Simulation summary

monoclinic CrTi₂HfC₄ (Cm) by MS-B86bl => net moment 0.21 μB per atom
hexagonal TaNbB₄ (P6/mmm), SL with (m, n) = (1, 1) by HSE06 => elastic constant C44 235.2 GPa, Poisson's ratio (Hill average) 0.209, longitudinal speed of sound in a polycrystal 8.027 km/s, transverse speed of sound in a polycrystal 4.870 km/s, elastic Debye temperature 767.7 K
orthorhombic TiNi₅ (Cmmm) by r2SCAN+rVV10 => energy of formation -0.26 eV per atom
MgZrCo2Ni2 (P-4m2), 2 + 2 superlattice by HLE17 => density of states within about 0.4 eV of the Fermi level 0.705 states/eV per atom, spin polarisation near the Fermi level -36.56 %, largest spin moment on one atom 1.328 μB
orthorhombic MgZnSe₂ (Cmmm), SL with (m, n) = (1, 1) by GLLB-SC => mean electron mass 0.19 electron masses
monoclinic WPt₂Pd₂ (C2/m) by PBEsol => energy of formation -0.24 eV per atom
rock-salt ZrC (Fm-3m) by PBEsol => Poisson's ratio (Hill average) 0.209, longitudinal speed of sound in a polycrystal 8.312 km/s, transverse speed of sound in a polycrystal 5.043 km/s, elastic Debye temperature 710.3 K [experimental value: Poisson's ratio = 0.196 (cubic, polycrystal, 293 K), longitudinal speed of sound = 8.24 km/s (298 K), Debye temperature = 699 K (experimental value quoted from Chang)]
tetragonal RbCuC₂ (P4/mmm) by r2SCAN (remark: doubtful) => hole mass (harmonic mean over directions) 0.992 m_e
tetragonal Co₄CuAg (P4/mmm), SL with (m, n) = (1, 1) by OFR2 => net moment 1.09 μB per atom
inverse Heusler Fe₂CoGa by r2SCAN => density 8.509 g/cm³, mean distance to the nearest neighbour 2.479 Å, lattice constant a 5.725 Å, mean distance from Fe to its 8 nearest neighbours 2.479 Å
wurtzite aluminum nitride by vdW-DF-cx => bulk modulus 198 GPa [experimental value: bulk modulus = 208 GPa (wurtzite)]
monoclinic Ba₂SrMgSe₂S₂ (P2/m), SL with (m, n) = (2, 2) by HSE12 => calculated band gap 3.01 eV
tetragonal BaSrCd₂Sb₄ (P4mm), SL with (m, n) = (3, 3) by r2SCAN => density 6.204 g/cm³, mean distance to the nearest neighbour 3.158 Å, lattice constant a 4.551 Å, lattice constant c 36.33 Å, mean distance from Ba to its 12 nearest neighbours 3.773 Å, mean distance from Sr to its 12 nearest neighbours 3.646 Å
triclinic BaSrSb₄ (P1̄), SL with (m, n) = (2, 2) by r2SCAN => density of states within about 0.4 eV of the Fermi level 0.164 states/eV per atom
orthorhombic Ca₄Pt₄ZnCd (Pmmn), SL with (m, n) = (2, 2) by HSE06 => energy of formation -0.91 eV per atom
NbWC2 (Pmc21), 4 + 4 superlattice by r2SCAN => volume 11.0 Å³ per atom
tetragonal BaNiRuGe₂ (I4̄m2) by TM => calculated band gap 0.00 eV
rhombohedral V₃Mo₃Si₂ (R3̄), SL with (m, n) = (2, 2) by r2SCAN => density 7.563 g/cm³, mean distance to the nearest neighbour 2.427 Å, lattice constant a 6.760 Å, lattice constant c 16.54 Å, mean distance from Mo to its 14 nearest neighbours 2.789 Å, mean distance from V to its 14 nearest neighbours 2.764 Å
In2H2SeS (P-1), 2 + 2 superlattice by r2SCAN+D3(BJ) => calculated band gap 1.90 eV
monoclinic NaInAs (C2/m) by MS0 => calculated band gap 0.41 eV
Sb₂SSe₂, 2D form by HSE06+D3 => ionization potential 5.76 eV
rhombohedral FeCoPd₃ (R3m) by SevenNet-l3i5 (machine-learned potential) => energy of formation 0.05 eV per atom
monoclinic ZrTiSe₄ (C2/m) by LDA => volume 21.9 Å³ per atom [experimental value: ZrTiSe4 (P2/m): volume = 23.13 Å³/atom (diffraction)]
YSi2 (P6/mmm) by r2SCAN => density of states within about 0.4 eV of the Fermi level 0.499 states/eV per atom